Simulation summary

IrSn<sub>2</sub> (space group Fm-3m, #225), pressure: 3 GPa / PW91 / volume: 21.9 Å³/atom [measured: IrSn2 (Fm-3m) at ambient pressure: volume = 21.22 Å³/atom (diffraction)]